Simulation summary

PET-OMat-S (machine-learned potential) gives a two-dimensional crystal of GaS (+3.6% in-plane biaxial strain) an E_strained − E_unstrained of 20.61 meV/atom and an average in-plane stress (tensile positive) of 2.934 N/m.
GGA-PBEsol gives orthorhombic Li2Cu2NCl [Immm, no. 71] (+1% isotropic strain within the (010) plane) an a-axis length of 4.025 Å, a unit cell dimension b of 8.311 Å, a length of lattice vector c of 11.54 Å, a crystal density of 3.278 g/cm^3, an avg. NN distance r_NN of 1.937 Å and a shortest center-to-vertex distance in the Li coordination polyhedron of 1.993 Å.
r2SCAN+rVV10 gives a two-dimensional crystal of TaTe2 an electron work function of 5.05 eV.
PBE+D3 gives rutile MgF2 [P42/mnm, no. 136] (-1.2% isotropic strain within the (001) plane) a cell volume per atom of 11.2 A^3/atom. Experimentally, unstrained MgF2 (P42/mnm) has a volume of 10.73 Å³/atom (diffraction).
PET-OMat-S (machine-learned potential) gives tetragonal AlWMo [I4mm, no. 107] a cell volume per atom of 15.7 A^3/atom.
GGA-PBEsol gives MnPd [R-3m] (remark: not the ground state) a heat of formation of 0.10 eV atom⁻¹.
rev-vdW-DF2 gives AsI3 [P63] (on the lattice of PI3) a lowest zone-centre optic mode frequency (negative when imaginary) of 35.21 1/cm.
r²SCAN predicts that In4Al2As3Sb3 [C2] (on the lattice of In4Ga2As3Sb3) has an avg. NN distance r_NN of 2.587 Å and an average Al-site bond length (4 nearest neighbors) of 2.577 Å.